{"compound": "Al5P2AsBi2", "space_group": "C2", "method": "optPBE-vdW", "volume [Å³ per atom]": 26}
{"compound": "orthorhombic NbInO4", "space_group": "Pnc2", "system": "-1.2% biaxial strain in the (001) plane", "method": "GGA-PBEsol", "volume [Å³ per atom]": 12, "expt.": "unstrained NbInO4 (P2/c): volume = 11.96 Å³/atom (diffraction)"}